DFT results

Within GGA-PBEsol, TlLiCa3O4 in Cm is found to have a volume of 16.0 Å³ per atom.
YInS₃ in R3c was studied in GGA-PBEsol, where its static dielectric constant equals 19.1.
Within TPSS, ordered Sr₀.₅Ca₀.₅PtGeSi₂ in Amm2 is found to have a formation energy of -0.61 eV per atom.
Within optB88-vdW, TiNbV₂N₄ in P3m1 is found to have a density of states within about 0.2 eV of the Fermi level of 0.492 states/eV per atom.
Within HISS, Zr₆PtZn in Pm3̄ is found to have a volume of 20.5 Å³ per atom.
1T-stannic sulfide (-4.5% equibiaxial strain in (0001)) was studied in rev-vdW-DF2, where its energy relative to the unstrained cell equals 47.14 meV/atom and its mean in-plane stress, positive in tension equals -7.766 GPa.
Within GGA-PBEsol, CaFeOS in P2₁ (-2.4% equibiaxial strain in (100)) is found to have a volume of 16.1 Å³ per atom. In experiments on unstrained CaFeOS (P63mc), the volume is 17.29 Å³/atom (293 K, diffraction).
Within PBEsol+U, Ti₂GeO₆ in P3̄1m (at the lattice parameters of Ti₂SnO₆) is found to have a theoretical band gap of 1.28 eV.
Ba₂CuS₃ in Immm was studied in r²SCAN (remark: without LO-TO splitting), where its highest zone-center phonon equals 293 cm⁻¹.
Within PET-OMAD-S (machine-learned potential), TiTa₄ in R3̄m (-3.6% biaxial strain in (0001), no Poisson relaxation) is found to have a lowest optical phonon at the zone centre (negative if imaginary) of 101.0 cm⁻¹.
vanadium hemicarbide in R3̄m was studied in LDA, where its formation energy equals -0.44 eV per atom. In the lab, V2C (phase not stated) shows a formation enthalpy of -147.5 kJ/mol, or -0.5096 eV/atom (298 K).
Within HSE, Au2In2BiSb in P-4m2 (+3% biaxial strain in the (001) plane, other dimensions held) is found to have a lowest optical phonon at the zone centre (negative if imaginary) of 37.14 cm⁻¹.
Pb7ZnTe8 in Pmmm was studied in PET-OMAD-S (machine-learned potential), where its volume equals 32.1 Å³ per atom.
ScGaF₆ in R3̄ was studied in GGA-PBEsol (remark: doubtful), where its hole mass (harmonic mean over directions) equals 4.520 m_e.
body-centered cubic columbium (+1% equibiaxial strain in (001)) was studied in vdW-DF-cx, where its volume equals 17.8 Å³ per atom. In experiments on unstrained Nb (Im-3m), the volume is 17.98 Å³/atom (diffraction).
Within r²SCAN, SnGe₆C in P3m1 (+0.75% uniaxial deformation along [0001]) is found to have a density of states within about 0.2 eV of the Fermi level of 0.161 states/eV per atom, an energy relative to the unstrained cell of 0.672 meV/atom and a uniaxial stress, positive in tension of 1.294 GPa.